Simulation summary

When Br5Cs3Mn (space group I4/mcm) is calculated with r²SCAN+rVV10 (remark: the magnetic order is undecided), the largest local moment is 4.32 Bohr magnetons, the magnetic polarization J is 0.00 T and the energy of the lowest non-ferromagnetic order relative to the ferromagnetic state is 0.0 meV per magnetic atom. Experimentally, LiMnO2 (Pmmn) has an ordered moment of 3.69 μB (for Mn, at 11 K, by neutron diffraction, on a powder). We ran r²SCAN+U+rVV10 on LiMnO2 (space group I41/amd) and found that its largest local moment is 3.41 Bohr magnetons, its magnetic polarization J is 0.00 T, its absolute DOS spin polarization at E_F is 0.0 % and its energy of the lowest non-ferromagnetic order relative to the ferromagnetic state is -24.9 meV per magnetic atom. We ran r2SCAN on Mn6Si5 (space group Ibam) and found that its largest local moment is 3.30 Bohr magnetons, its magnetic polarization J is 1.29 T, its absolute DOS spin polarization at E_F is 18 % and its energy of the lowest non-ferromagnetic order relative to the ferromagnetic state is 15 meV per magnetic atom. When Mn2O13V4 (space group C2) is calculated with r²SCAN+U, the largest local moment is 3.22 Bohr magnetons, the magnetic polarization J is 0.00 T and the energy of the lowest non-ferromagnetic order relative to the ferromagnetic state is -1 meV per magnetic atom. When HfScTi (space group Pmmn) is calculated with r2SCAN, the largest local moment is 0.77 Bohr magnetons, the magnetic polarization J is 0.00 T, the absolute DOS spin polarization at E_F is 0.0 % and the energy of the lowest non-ferromagnetic order relative to the ferromagnetic state is -3 meV per magnetic atom. Experiment gives CoCl2(H2O)2 (C2/m) an ordered moment of 3.3 μB (for Co). Experiment gives CoH4(ClO)2 (C2/m) a saturation moment per atom of 0.3333 μB (in a saturating field, 4 K, magnetization). We ran r2SCAN on CoCl2·2H2O (space group I-4m2) and found that its largest local moment is 2.49 Bohr magnetons, its magnetic polarization J is 0.00 T and its energy of the lowest non-ferromagnetic order relative to the ferromagnetic state is -81.1 meV per magnetic atom. We ran r²SCAN+rVV10 on Cs3Fe2O4 (space group Immm) and found that its largest local moment is 3.28 Bohr magnetons, its magnetic polarization J is 0.00 T and its energy of the lowest non-ferromagnetic order relative to the ferromagnetic state is -178 meV per magnetic atom. We ran r2SCAN on Pd2V (space group Immm) and found that its largest local moment is 1.56 Bohr magnetons, its magnetic polarization J is 0.00 T, its absolute DOS spin polarization at E_F is 0.0 % and its energy of the lowest non-ferromagnetic order relative to the ferromagnetic state is -119 meV per magnetic atom. When Mg2MnO6W (space group R3) is calculated with r²SCAN+U, the largest local moment is 4.16 Bohr magnetons and the energy of the lowest non-ferromagnetic order relative to the ferromagnetic state is -8 meV per magnetic atom. We ran r²SCAN+rVV10 on Au2Cl6Re (space group I4/m) and found that its largest local moment is 1.70 Bohr magnetons, its magnetic polarization J is 0.00 T and its energy of the lowest non-ferromagnetic order relative to the ferromagnetic state is -14 meV per magnetic atom. We ran r²SCAN+U on F7Ni2 (space group Imma) and found that its largest local moment is 1.28 Bohr magnetons, its magnetic polarization J is 0.11 T, its absolute DOS spin polarization at E_F is 100 % and its energy of the lowest non-ferromagnetic order relative to the ferromagnetic state is 9 meV per magnetic atom. In the lab, MnNaSb (P4/nmm) shows an ordered moment of 4.08 μB (powder, for Mn, 24 K, neutron diffraction). We ran r2SCAN on MnNaSb (space group P4/nmm) and found that its largest local moment is 4.16 Bohr magnetons, its magnetic polarization J is 0.00 T and its energy of the lowest non-ferromagnetic order relative to the ferromagnetic state is -330 meV per magnetic atom.